Calculated properties

[PBE0@PBE] α-Cs₃Sb₂Cl₉ [P321, No. 150]: theoretical minimum direct band gap = 3.625 eV [measured: Cs3Sb2Cl9 (orthorhombic beta phase, Pnma): optical gap = 2.86 eV (UV-vis absorption)]
[PBE+D3(BJ)] calcium magnesium chloride CaMgCl₄ [C2/m, No. 12], +2% uniaxial strain along [010], other dimensions held: theoretical minimum direct band gap = 4.989 eV